First-principles data

- FeB (space group Pnma), same cell size and shape as VB: PBEsol+SOC N(E) within ~0.2 eV of EF 0.918 states/eV per atom, maximum spin magnetic moment on a single atom 1.790 Bohr magnetons, largest magnitude of the atomic orbital moment μL 0.037 Bohr magnetons [expt.: unstrained FeB (Pnma): ordered moment = 1.1 μB (for Fe, 4 K, magnetisation)]
- TaPd6Sn (space group P4/mmm): DFT (PBEsol) N(E) within ~0.2 eV of EF 0.461 states/eV per atom, G_VRH 80.98 GPa, Hill Young's modulus EH 214.1 GPa, stiffness matrix element C11 291.2 GPa, stiffness matrix element C12 159.8 GPa, stiffness matrix element C13 156.5 GPa
- SrCaHg2Sn2 (space group P3m1): HSE06 hybrid DFT N(E) within ~0.2 eV of EF 0.090 states/eV per atom, G_VRH 29.23 GPa, Hill Young's modulus EH 71.74 GPa, stiffness matrix element C11 93.08 GPa, stiffness matrix element C12 40.95 GPa, stiffness matrix element C13 23.09 GPa
- InBi (space group P4/nmm): r2SCAN+D3(BJ) N(E) within ~0.2 eV of EF 0.243 states/eV per atom